Crystal	Space group	System	Theory	Remark	Result	observed
Hf2InSc4Tl	P4/mmm	+1.5% biaxial strain in the (001) plane	r²SCAN+SOC	-	density of electronic states g(E) within roughly 0.4 eV on either side of the Fermi level 0.943 states/eV per atom	-
Hf3PtSe8	P1	Cm order	HSE06+D3(BJ)	doubtful: it includes the strain energy of another functional's geometry	energy per atom referenced to the C2/m atomic arrangement 0.107 meV per atom	-
Ti2Mn2Rh2AlGe	P-4m2	-	PET-OMat-S (machine-learned potential)	-	C44 96.40 GPa; Poisson's ratio (Voigt–Reuss–Hill average) 0.280; vL (polycrystal) 6.417 km/s; vt (polycrystal) 3.546 km/s; Debye characteristic temperature from elastic data 494.2 K	-
Al3Cu6NbTi2	P4/mmm	-1.5% biaxial strain in the (001) plane	PBEsol	-	V/N 13.3 Å³/atom	-
Zr4C2PO	R-3m	-	LDA	-	density of electronic states g(E) within roughly 0.2 eV on either side of the Fermi level 0.339 states/eV per atom	-
Zr3Ti2Si3	Cmcm	+0.5% biaxial strain in the (100) plane	PBEsol	-	density of electronic states g(E) within roughly 0.4 eV on either side of the Fermi level 0.881 states/eV per atom; E(ε) − E(0) 0.366 meV per atom; mean in-plane stress σ∥ (positive = tensile) 0.704 GPa	-
Heusler-type trimanganese silicide	-	-	PBEsol	doubtful	net spin moment 0.27 μ_B/atom	-
stannite copper zinc germanium selenide	I-42m	+1% biaxial strain in the (100) plane	HSE06	-	calculated VBM–CBM gap 0.83 eV	unstrained Cu2ZnGeSe4 (I-4): band gap 1.38 eV (powder, diffuse reflectance)